Computed values

MACE-MPA-0 (machine-learned potential) predicts that BaPtIrGa₂ (I-4m2, No. 119) has an E_f of -0.62 eV per atom.
DFT-PBEsol predicts that V2FeGaN (P4/mmm) has an E_f of -0.61 eV per atom.
rVV10 predicts that Bi₂GaSbTe₆ (P1, No. 1) has an E_f of -0.17 eV per atom.
LAK predicts that Pt₃SSe₂Te₃ (P3m1, No. 156) (remark: doubtful: it includes the strain energy of another functional's geometry) has an E_f of -0.35 eV per atom.
r2SCAN+rVV10 predicts that Ni₆Cu₂SnPb₁₁ (Pm, No. 6) has an E_f of 0.10 eV per atom.
DFT-PBEsol gives CdIn₂SiO₆ (R3, No. 146) an E_f of -1.81 eV per atom.
Measurements on GeBi6Te10 (R-3m) find a formation enthalpy of -312.8 kJ/mol (powder, 298 K, EMF of concentration cells). rev-vdW-DF2 predicts that GeBi₆Te₁₀ (R-3m, No. 166) has an E_f of -0.21 eV per atom.
PET-MAD-S 1.6 (machine-learned potential) gives Cd₄Be₃S₆Se (R3m, No. 160) an E_f of -0.85 eV per atom.
DFT-HSE06 gives NbWCu₂Rh₂ (Imm2, No. 44) an E_f of 0.09 eV per atom.
RPA@r2SCAN gives WPdNi6 (P4/mmm) an E_f of -0.02 eV per atom.
SevenNet-l3i5 (machine-learned potential) gives BaSrAl4O8 (P-31m) an E_f of -3.07 eV per atom.
MACE-MPA-0 (machine-learned potential) predicts that PuPb (Cmmm, No. 65) has an E_f of -0.28 eV per atom.
RPA@r2SCAN predicts that Li₄HF₃ (Pm-3m, No. 221) has an E_f of -2.48 eV per atom.
DFT-PBEsol predicts that BaCuMnSe₃ (P2₁/m, No. 11) has an E_f of -0.87 eV per atom.
rev-vdW-DF2 predicts that PbSnS₂ (Amm2, No. 38) has an E_f of -0.61 eV per atom.
DFT-HSE06 gives Cd₄Sb₂S (I4/mmm, No. 139) an E_f of 0.03 eV per atom.
HSE06+D3(BJ) gives C₆H₂₂Cl₄N₂Sn (P-1, No. 2) (remark: doubtful: it includes the strain energy of another functional's geometry) an E_f of -0.41 eV per atom.
DFT-r2SCAN predicts that Hf₆CO₂ (P-31m, No. 162) (remark: doubtful) has an E_f of -1.47 eV per atom.
DFT-r2SCAN gives Sr2ZrPbO6 (R3) (remark: doubtful) an E_f of -2.75 eV per atom.
DFT-r2SCAN predicts that TiPdCuIn (F-43m, No. 216) has an E_f of -0.41 eV per atom.
DFT-PBEsol gives BaSr2SnO (P4/mmm) an E_f of -1.54 eV per atom.
PET-OMat-S+D3(BJ) (machine-learned potential) gives KNa₂VSe₄ (I-42m, No. 121) an E_f of -0.91 eV per atom.
optPBE-vdW predicts that Mn₂Co₃Ga (Cmmm, No. 65) (remark: doubtful: it includes the strain energy of another functional's geometry) has an E_f of -0.12 eV per atom.
DFT-HSE06 gives MgAu₂CoC (P4/mmm, No. 123) an E_f of 0.28 eV per atom.
DFT-r2SCAN predicts that Ta₂MoO₈ (Cmm2, No. 35) has an E_f of -2.73 eV per atom.
PET-OMAD-S (machine-learned potential) predicts that Sn₅S₂Te₃ (R-3m, No. 166) has an E_f of -0.35 eV per atom.
PBEsol+D3(BJ) gives AgPS₂ (P4mm, No. 99) an E_f of -0.21 eV per atom.
HSE06+D3(BJ) gives carbon diselenide (Pbcn, No. 60) (remark: doubtful: it includes the strain energy of another functional's geometry) an E_f of 0.80 eV per atom.
DFT-PBEsol gives Si₄SO₇ (R3, No. 146) an E_f of -1.93 eV per atom.
DFT-PBEsol gives InB₃As₄ (Cm, No. 8) an E_f of 0.40 eV per atom.
DFT-r2SCAN gives TiWMoCo₅ (Amm2, No. 38) (remark: doubtful) an E_f of 0.07 eV per atom.
DFT-r2SCAN gives AgIn₃Sb₂Se₂ (P-4m2, No. 115) an E_f of -0.35 eV per atom.